First-principles data

compound; space group; system; method; remark; result; expt.
niobium tungsten tin sulfide (NbW2SnS8); P3m1, No. 156; neutral V_S (site 4 of 8), 36-site supercell, all Δμ = 0 relative to the elemental phases; mBEEF; doubtful: it includes the strain energy of another functional's geometry; defect formation energy 1.80 eV; -
magnesium palladium phosphide (Mg2Pd5P2); P4/mmm, No. 123; -; r2SCAN meta-GGA; -; density of states within about 0.4 eV of the Fermi level 0.227 states/eV per atom; -
hafnium zirconium titanium selenide (Hf2ZrTiSe8); P3m1, No. 156; neutral V_Se (site 8 of 8), 36-site supercell, all Δμ = 0 relative to the elemental phases; optB88-vdW; doubtful: it includes the strain energy of another functional's geometry; defect formation energy 3.15 eV; -
A15 Mo3Pt; Pm-3n, No. 223; Zn_Pt, sublattice concentration 1/8; r2SCAN meta-GGA; -; "lattice constant a 4.978 Å; mean distance from the doped site to its 12 nearest neighbours 2.753 Å; change in volume per atom -0.397 %"; -
zirconium titanium nitride (ZrTi2N3); P-3m1, No. 164; -; DFT (PBEsol); -; "lattice constant a 3.060 Å; lattice constant c 14.99 Å"; -
scandium palladium aluminum silicide (Sc3PdAl3Si2); P-62m, No. 189; (10-10) slab, 17.1 Å thick film; WC; -; work function 2.94 eV; -
InAl4P3Sb2; R3m; (11-20) surface, 4.1 Å film; SOGGA; -; electron affinity 3.68 eV; -
ruthenium cobalt silicide (RuCo4Si5); Cmmm, No. 65; -; r2SCAN meta-GGA; -; "density of states within about 0.4 eV of the Fermi level 0.327 states/eV per atom; spin polarisation near the Fermi level -9.80 %; largest spin moment on one atom 0.970 μB"; -
magnesium oxide (MgO); Ibam, No. 72; S_O (site 1 of 3), sublattice concentration 1/24; HSE06 hybrid DFT; -; "computed widest gap near the Fermi level 4.339 eV; computed gap between filled and empty levels 4.339 eV"; undoped MgO (Fm-3m): band gap 7.8 eV
Hg3Se2Te; Cc, No. 9; (010) slab, 6.7 Å thick film; DFT-LDA; -; computed band gap 0.65 eV; -
GeSiN2O; Cc, No. 9; -; HSE06 hybrid DFT; -; computed band gap 5.59 eV; -
intermetallic Sc4RhZnGa2; R-3m, No. 166; neutral Zn_Ga, 32-site supercell, all Δμ = 0 relative to the elemental phases; DFT (PBEsol); -; defect formation energy 0.48 eV; -
Ga2AlB2As5; R3m, No. 160; -; HSEsol; -; computed band gap 0.90 eV; -
beryllium zinc sulfide (BeZnS2); -; (11-20) surface slab, approx. thickness: 7 Å, orientation: {110} (parent cubic basis), substitution: O for outermost S; HSE03; -; ionization potential 6.53 eV; -
Sr2UNiO6; Fm-3m; -; r2SCAN meta-GGA; -; energy of formation -2.91 eV per atom; -
strontium gallium nitride (SrGaN); P4/nmm, No. 129; -; PET-OMAD-S (machine-learned potential); without LO-TO splitting; top optical phonon 685 cm⁻¹; -
lead tin selenide (Pb3SnSe4); I4/mmm, No. 139; -; HSE06 hybrid DFT; -; "computed widest gap near the Fermi level 0.213 eV; computed gap between filled and empty levels 0.213 eV"; -
magnesium gallium hafnium oxide (MgGa2HfO6); R3, No. 146; neutral V_O (site 2 of 2), 40-atom host supercell; DFT (PBEsol); -; "computed widest gap near the Fermi level 2.792 eV; computed gap between filled and empty levels 2.792 eV"; -
intermetallic MgZrNi2; Amm2, No. 38; (010) slab, 10.1 Å thick film; SevenNet-0 (machine-learned potential); -; surface energy 1.61 J/m²; -
sodium indium selenide (NaInSe2); R-3m, No. 166; (11-20) slab, 6.0 Å thick film; LAK; -; electron affinity 3.44 eV; -
In5As2Sb3; Imm2; -; DFT (PBEsol); -; lowest optical phonon at the zone centre (negative if imaginary) 34.85 cm⁻¹; -
Ga4SiGeTe2; I-4; -; TASK; -; mean electron mass 0.17 electron masses; -
intermetallic YNiAl5; P4/mmm, No. 123; -; TM; -; density of states within about 0.4 eV of the Fermi level 0.335 states/eV per atom; -
rubidium titanium fluoride (Rb2TiF5); Immm, No. 71; (010) slab, 15.8 Å thick film; DFT (PBEsol); -; surface energy 0.45 J/m²; -